When monoclinic InCu2LaO4 (space group C2/m) ((001) plane strained biaxially by -1%) is calculated with HSE03, the calculated Eg is 2.14 eV. We ran GGA-PBE on trigonal InBNAs (space group P3m1) and found that its crystal density is 5.817 g/cc, its average nearest-neighbour interatomic distance is 1.854 Å, its a is 3.475 Å, its unit cell dimension c is 5.856 Å and its d_avg (B site to first-shell neighbours) is 1.531 Å. When hexagonal WCrNb2Ta2N6 (space group P-6) is calculated with revPBE (remark: doubtful), the calculated Eg is 0.00 eV. We ran GFN1-xTB (tight binding) on a 2D sheet of PtSSe and found that its average in-plane Young's modulus Y2D is 47.16 N/m. We ran GGA-PBE on tetragonal Co8Mn4Nd (space group I4/mmm) and found that its mean atomic volume is 12.4 Å³ per atom. We ran GGA-PBE on CuPt-ordered InGaAs2 (space group R3m) (-1.2% biaxial strain in the (0001) plane) and found that its calculated Eg is 0.00 eV. When Ga0.5In0.5As (alloy, F-43m) is measured, the band gap is 0.72 eV (polycrystal, 300 K, direct, n = 5e16 to 2.5e18 cm-3, photoconductivity). When PbCl2-type ytterbium dihydride (uniaxial [100] strain of +2%) is calculated with MACE-MPA-0 (machine-learned potential), the energy difference ΔE with respect to the unstrained lattice is 1.137 meV atom⁻¹ and the uniaxial stress (tension positive) is 1.597 GPa. We ran PBE0@PBE on hexagonal SiO2 (silica) (space group P6_422) ((0001) plane strained biaxially by +4.5%) and found that its calculated Eg is 7.88 eV. When SiO2 (P3221) is measured, the optical gap is 8.5 eV (the onset of absorption, not the exciton's peak, at 80 K, by optical absorption, on a single crystal). We ran GGA-PBEsol on Ni (space group Fm-3m) (+0.8% uniaxial strain along [001]) and found that its crystal density is 9.376 g/cc, its average nearest-neighbour interatomic distance is 2.441 Å, its shortest Ni–neighbor distance in the first coordination shell is 2.441 Å, its distance from Ni to its farthest first-shell neighbor is 2.454 Å and its avg. transverse strain εT is -0.290 %. Measurements on unstrained Ni (cubic, Fm-3m) find a density of 8.9 g/cm³ (293 K). We ran PET-OMat-S (machine-learned potential) on monoclinic Ta4ZrC5 (space group C2/m) (+2.4% biaxial (001) strain at constant perpendicular cell length) and found that its energy difference ΔE with respect to the unstrained lattice is 27.76 meV atom⁻¹ and its avg. in-plane stress (+ = tension) is 15.19 GPa. When tetragonal Ti2CaS4 (space group I4_1/amd) is calculated with LDA, the net magnetic moment μ is 0.14 μB/atom. We ran SCAN on rhombohedral Ta2Si3C5 (space group R3m) and found that its mean density of states in a window of roughly ±0.2 eV centred on EF is 0.167 states/eV per atom. We ran GGA-PBEsol on tetragonal ordered Cd0.5Zn0.5Te (space group P-4m2) ((110) plane strained biaxially by -2.4%) and found that its relative change in the (110) interplanar spacing is 2.950 %. We ran rev-vdW-DF2 on hexagonal InBN2 (space group P-6m2) and found that its mean atomic volume is 12.8 Å³ per atom. When zinc blende silicon carbide (uniaxial [001] strain of +2.4%) is calculated with GW (G₀W₀@PBE), the calculated Eg is 2.00 eV. Experiment gives unstrained SiC (β, sphalerite, F-43m) a band gap of 2.3 eV (298 K). We ran PBEsol+SOC on KLaSn2O6 (space group P4/mmm) (+2% biaxial strain in the (110) plane) and found that its calculated Eg is 1.14 eV. When ZrWSi2 (space group Pmmm) (at 3 GPa) is calculated with PET-OMat-S (machine-learned potential), the mean atomic volume is 16.0 Å³ per atom. We ran HSE06@PBE on BaCaF2Cl2 (space group R-3m) and found that its calculated minimum direct band gap is 5.342 eV. When L21 SnMnRh2 is calculated with TPSS, the mean atomic volume is 15.2 Å³ per atom. Experimentally, it has a volume of 15.20 Å³/atom (diffraction). We ran HSE06@PBE on tetragonal WSe3 (tungsten triselenide) (space group P4/mbm) ((001) plane strained biaxially by +0.75%) and found that its calculated Eg is 0.92 eV. When orthorhombic Si2CO6 (space group C222) is calculated with AM05 (remark: doubtful: it includes the strain energy of another functional's geometry), the formation enthalpy is -1.99 eV atom⁻¹. We ran r²SCAN on marcasite-type ruthenium diantimonide ((001) plane strained biaxially by -2%) and found that its energy difference ΔE with respect to the unstrained lattice is 18.89 meV atom⁻¹ and its avg. in-plane stress (+ = tension) is -7.205 GPa. We ran GGA-PBE on Ca2HfRuO6 (space group P4/mmm) (on the lattice of Sr2HfRuO6) (remark: doubtful) and found that its net magnetic moment μ is 0.21 μB/atom. When trigonal CuGaO2 (copper gallium oxide) (space group P3m1) is calculated with LDA, the formation enthalpy is -1.30 eV atom⁻¹. When Ag2S (space group Cmce) is calculated with r²SCAN, the formation enthalpy is -0.06 eV atom⁻¹. Measurements on Ag2S (P21/c) find a formation enthalpy of -7.6 kcal/mol (298 K). When HgSO4 (space group Pmn21) is calculated with r²SCAN, the mean atomic volume is 12.8 Å³ per atom. Experimentally, it has a volume of 12.59 Å³/atom (diffraction). We ran r²SCAN on trigonal Ti2Te3 (space group P-31c) (using the Cr2Te3 cell parameters) and found that its mean density of states in a window of roughly ±0.4 eV centred on EF is 0.641 states/eV per atom. We ran GGA-PBE on orthorhombic ordered Cd0.25Zn0.75S (space group Amm2) (remark: doubtful: it includes the strain energy of another functional's geometry) and found that its formation enthalpy is -0.72 eV atom⁻¹. When orthorhombic Cr4CaSrO8 (space group Immm) is calculated with PBE+U, the formation enthalpy is -2.47 eV atom⁻¹. We ran PET-MAD-S 1.6 (machine-learned potential) on a sheet of HfSn2Te3S2Se (-1% biaxial strain in its plane) and found that its energy difference ΔE with respect to the unstrained lattice is 1.859 meV atom⁻¹ and its mean normal membrane stress (tension positive) is -0.687 N/m. We ran LDA on tetragonal bismuth ferrite (P = 1 GPa) and found that its net magnetic moment μ is 0.00 μB/atom. Experimentally, BiFeO3 (perovskite) has a saturation moment per atom of 0.01 μB (in a saturating field, 5 K, weak ferromagnetism of canted antiferromagnet, epitaxial film, SQUID magnetometry). When h-magnesium oxide (space group P6_3/mmc) is calculated with rigid-ion Morse (force field), the ΔE relative to R-3m is 40.44 meV atom⁻¹.